ZnAl$_{2}$O$_{4}$ spinel by rVV10 => orientation-averaged shear modulus G 100 GPa, polycrystalline Young's modulus E 256 GPa, ν (polycrystalline) 0.275, C11 274 GPa, C12 147 GPa, C13 147 GPa [experimental value: shear modulus = 95.1 GPa (gahnite, Voigt-Reuss-Hill average, Brillouin scattering), Young's modulus = 242 GPa (spinel, ceramic, fully dense), C11 = 295 GPa (spinel, single crystal, 298 K, Brillouin scattering), C12 = 163 GPa (spinel, single crystal, 298 K, Brillouin scattering)]
hexagonal CrH (space group P6$_{3}$/mmc, No. 194) by vdW-DF2 => orientation-averaged shear modulus G 130 GPa, polycrystalline Young's modulus E 325 GPa, ν (polycrystalline) 0.249, C11 369 GPa, C12 148 GPa, C13 128 GPa
TiBe12 (space group I4/mmm) by r2SCANh => orientation-averaged shear modulus G 151 GPa, polycrystalline Young's modulus E 327 GPa, ν (polycrystalline) 0.0822, C11 379 GPa, C12 -3.7 GPa, C13 21.3 GPa [experimental value: shear modulus = 128 GPa (D2b), Young's modulus = 282 GPa (D2b), Poisson's ratio = 0.099 (D2b)]
tephroite (Mn$_{2}$SiO$_{4}$) by B3LYP => orientation-averaged shear modulus G 47.1 GPa, polycrystalline Young's modulus E 125 GPa, ν (polycrystalline) 0.326, C11 158 GPa, C12 84.8 GPa, C13 74.1 GPa [experimental value: shear modulus = 54.6 GPa (olivine, single crystal, 298 K, Hill average of single-crystal constants, resonance), Poisson's ratio = 0.314 (olivine, single crystal, 298 K, Hill average of single-crystal constants, resonance)]
strontianite (SrCO$_{3}$) (space group Pnma, No. 62) by vdW-DF3-opt2 => orientation-averaged shear modulus G 32.4 GPa, polycrystalline Young's modulus E 83.3 GPa, ν (polycrystalline) 0.286, C11 75.5 GPa, C12 34.4 GPa, C13 45.2 GPa [experimental value: shear modulus = 32 GPa (strontianite (aragonite type), single crystal, 298 K, from single-crystal stiffnesses, Brillouin spectroscopy)]
V6O13 (space group C2/m) by B3LYP => orientation-averaged shear modulus G 68.3 GPa, polycrystalline Young's modulus E 179 GPa, ν (polycrystalline) 0.308, C11 283 GPa, C12 135 GPa, C13 87.7 GPa
C15 NbCr$_{2}$ by vdW-DF-cx => orientation-averaged shear modulus G 61.9 GPa, polycrystalline Young's modulus E 172 GPa, ν (polycrystalline) 0.388, C11 328 GPa, C12 219 GPa, C13 219 GPa [experimental value: shear modulus = 79.6 GPa (experiment quoted from Chu et al. 1995), Young's modulus = 220 GPa (Laves), Poisson's ratio = 0.32 (experiment quoted from Thoma et al. 1997)]
chalcopyrite-type ZnGeP$_{2}$ by r2SCANh => orientation-averaged shear modulus G 56.4 GPa, polycrystalline Young's modulus E 139 GPa, ν (polycrystalline) 0.233, C11 139 GPa, C12 58.7 GPa, C13 61.4 GPa